DFT results

rSCAN gives a 2D sheet of MgCl2 (magnesium chloride) an ionization energy of 8.69 eV. MACE-MPA-0 (machine-learned potential) gives TaCu intermetallic (C2/m, No. 12) ((010)-plane biaxial strain: +1%) an atomic volume of 15.5 Å³/atom. r2SCAN predicts that ordered Hf0.5Zr0.5Se2 (P2_1/m, No. 11) (ε = -3% along [100], all other strain components zero) has an electron effective mass m* of 0.37 m_0. HSE06 predicts that LaCrO3 (Pnma) (spins alternating (001) planes) has a magnetization M of 0.00 Bohr magnetons per atom. EAM (force field) gives FePt5 intermetallic (P-3m1, No. 164) a lowest zone-center optical phonon frequency (negative if imaginary) of 37.26 1/cm. optB88-vdW predicts that Cs4PF (Pmn2_1, No. 31) ((001)-plane biaxial strain: +4.5%) (remark: doubtful: it relaxed to a cell whose proportions differ from the given one's by over 8%) has an elastic strain energy of 5.546 meV per atom and a half-trace of the in-plane stress tensor (compression negative) of 0.754 GPa. PBE+D3(BJ) predicts that BiCuPCl (P3m1, No. 156) has a directionally averaged hole effective mass (harmonic mean) of 0.541 m_0. PBEsol0 predicts that rock-salt BaTe (Fm-3m) has a calculated energy band gap of 2.56 eV. PBEsol gives LiC (lithium carbide) (Immm, No. 71) ((001)-plane biaxial strain: +1.5%) (remark: doubtful) a longest Li–X distance (X = first-shell neighbor) of 2.538 Å. rVV10 gives Ti3Cr2N5 (titanium chromium nitride) (C2/m, No. 12) ((010)-plane biaxial strain: +1.6%) a DOS within ~0.2 eV of E_F of 0.397 states/eV per atom, a spin polarisation in the vicinity of the Fermi level of -17.06 % and a maximum atom-resolved spin moment of 2.182 μB. PBE predicts that YC2 (yttrium carbide) (I4/mmm, No. 139) has a calculated energy band gap of 0.00 eV. In the lab, YC2 (CaC2 type (C11a), body-centred tetragonal, I4/mmm) shows a band gap of 0 eV (a metal, no gap). PBEsol gives W3VS4Se4 (P-6m2) a magnetization M of 0.04 Bohr magnetons per atom. PET-OMat-S (machine-learned potential) gives cubic SrSnO3 (Pm-3m) (at 16 GPa) an atomic volume of 12.7 Å³/atom. As measured, SrSnO3 (Pnma) at ambient pressure has a volume of 13.07 Å³/atom (diffraction). PBE gives wurtzite CdTe (P63mc) (+2% biaxial strain in the (0001) plane) an atomic volume of 37.2 Å³/atom. When unstrained CdTe (F-43m) is measured, the volume is 34.01 Å³/atom (diffraction). PET-OMat-S (machine-learned potential) gives PdNi3Si4 (palladium nickel silicide) (Pm, No. 6) ((001) in-plane biaxial strain of +3%, no out-of-plane cell relaxation) an elastic strain energy of 23.63 meV per atom and a half-trace of the in-plane stress tensor (compression negative) of 9.096 GPa. r2SCAN predicts that HfTi2NbO8 (hafnium titanium niobium oxide) (Imm2, No. 44) has a DOS within ~0.4 eV of E_F of 0.352 states/eV per atom, a spin polarisation in the vicinity of the Fermi level of 61.54 % and a maximum atom-resolved spin moment of 0.350 μB. PET-OMat-S (machine-learned potential) gives FeAu2Ni intermetallic (P4/mmm, No. 123) (remark: not the ground state) a lowest zone-center optical phonon frequency (negative if imaginary) of 76.29 1/cm. SevenNet-0 (machine-learned potential) gives AgAu2Bi intermetallic (F-43m, No. 216) a ΔE_f of 0.08 eV per atom. AM05 gives WZ AlAs ((10-10)-plane biaxial strain: -3%) (remark: without LO-TO splitting) an ω_max(Γ) of 381 1/cm. When unstrained AlAs (zinc blende, F-43m) is measured, the highest zone-centre phonon is 363 cm⁻¹ (Raman). GFN1-xTB (tight binding) gives Ga3AlP2As2 (Amm2) (-2.4% uniaxial strain along [010]) an atomic volume of 22.4 Å³/atom. PBEsol gives Mg3Hg3Zn2Se8 (magnesium mercury zinc selenide) (Cmm2, No. 35) a transverse sound velocity v_t of the polycrystalline aggregate of 1.731 km s⁻¹ and a Debye characteristic temperature from elastic data of 195.4 K. PBEsol gives HfWN2 (hafnium tungsten nitride) (P3m1, No. 156) a DOS within ~0.2 eV of E_F of 0.254 states/eV per atom and an average Fermi velocity of 2.315 10⁵ m/s. PBE predicts that Ba2ScTaO6 (Pmm2) (-1.5% uniaxial strain along [100]) has an atomic volume of 14.3 Å³/atom. PBE+D3(BJ) predicts that Sb2Te3 (Pnma, No. 62) (-2.4% [001] uniaxial strain) has an a of 12.66 Å, a lattice parameter b of 4.247 Å, a lattice parameter c of 11.73 Å, a mass per unit volume of 6.596 g/cc, an average nearest-neighbor distance ⟨d_NN⟩ of 2.915 Å and a shortest Te–neighbor distance in the first coordination shell of 2.861 Å. When unstrained Sb2Te3 (R-3m) is measured, the density is 6.57 g/cm³. PBEsol predicts that CoNiSn4 intermetallic (P4/mmm, No. 123) has an atomic volume of 19.3 Å³/atom. revPBE predicts that CaPd2As2 (calcium palladium arsenide) (I4/mmm, No. 139) has a calculated energy band gap of 0.00 eV. Measurements on it find a band gap of 0 eV (ThCr2Si2 type, collapsed tetragonal, a metal, no gap). SevenNet-0 (machine-learned potential) predicts that Ba2RuTaO6 (barium ruthenium tantalum oxide) (P4/mmm, No. 123) ((001)-plane biaxial strain: +1.2%) has an elastic strain energy of 3.409 meV per atom and a half-trace of the in-plane stress tensor (compression negative) of 3.212 GPa. LDA gives CdAlTlTe4 (cadmium aluminum thallium telluride) (I-4, No. 82) a calculated energy band gap of 0.54 eV. Stillinger-Weber (force field) gives Zn2SSe (P3m1) (+1.5% uniaxial strain along [11-20]) a lowest zone-center optical phonon frequency (negative if imaginary) of 97.40 1/cm. PBE gives CdSiO3 (Pmn2_1, No. 31) (fixed ZnSiO3 cell) (remark: doubtful) a directionally averaged hole effective mass (harmonic mean) of 2.529 m_0. PBEsol gives O3-VNaO2 ((001) in-plane biaxial strain of +3%, no out-of-plane cell relaxation) (remark: not the ground state; without LO-TO splitting) an ω_max(Γ) of 496 1/cm. PBE gives ordered Zr0.75Ti0.25O2 (Amm2, No. 38) a calculated energy band gap of 2.76 eV.